Simulation summary

r2SCAN+U+rVV10 run on CdI2-type VCl2 [P-3m1] finished: computed band-gap energy = 3.24 eV
GW (G0W0 from r2SCAN) run on orthorhombic SnS (tin sulfide) [Cmc2_1] finished: computed band-gap energy = 1.52 eV; vs experimental value: SnS (orthorhombic (GeS-type, Pnma)): band gap 1.16 eV (single crystal, 20 K, x-polarised optical absorption)
r2SCAN+rVV10 run on cubic Cs2NaPbCl6 (cesium sodium lead chloride) [Fm-3m] finished: computed band-gap energy = 0.00 eV
HSE06 with spin-orbit coupling run on Tl2HgO2 [C2/m] finished: computed band-gap energy = 1.64 eV